Simulation summary

[r²SCAN+U] B7IMn3O13 (F-43c): gain of the lowest order found, collinear or not, over the try's own = 0.0 meV per magnetic atom, gain of a non-collinear order with the crystal held = 0.0 meV per magnetic atom, gain of a non-collinear order over the lowest collinear one = 0.0 meV per magnetic atom, gain of a non-coplanar order over the lowest flat or collinear one = 0.0 meV per magnetic atom, lead of the lowest order, collinear or not, over parallel spins = 16 meV per magnetic atom, magnetisation with spins free to turn = 0.00 T
[r2SCAN] La3AuO6 (P21/c): volume = 17 Å³/atom
[r2SCAN] calcite-type CO3Sr (R-3c): bulk modulus = 69 GPa; vs measured: CO3Sr (Pnma): bulk modulus = 62 GPa (powder, high-pressure X-ray diffraction)
[r2SCAN] scandium titanium nitride (ScTi3N5) (Cmc21): density = 4.54 g/cm³, energy above competing phases = 49 meV/atom, cohesive energy = 6.43 eV/atom
[r²SCAN+rVV10] gold uranium telluride (Au2UTe6) (P21/m): density = 8.90 g/cm³, energy above competing phases = 69 meV/atom, cohesive energy = 3.52 eV/atom, states at Fermi level = 0.40 per eV per atom
[r2SCAN] B8N3Zr7 (P-3m1): net magnetic moment = 0.0 μB/atom
[r2SCAN] Mo2Al3 (P-3m1), no spin: density = 5.08 g/cm³, cohesive energy = 4.43 eV/atom, states at Fermi level = 0.338 per eV per atom
[r2SCAN] BeC2CaO6 (C2/c), (10-1) surface: ionization energy = 7.0 eV